First-principles data

As measured, Bi2MnTe4 (R-3m) has a volume of 31.69 Å³/atom (diffraction). Calculations on manganese bismuth telluride (C2/m) with r²SCAN+rVV10 yield an atomic volume of 32.2 Å³/atom. With r²SCAN+rVV10, we obtain for C14H10O8 (C2/c) an atomic volume of 9.7 Å³/atom.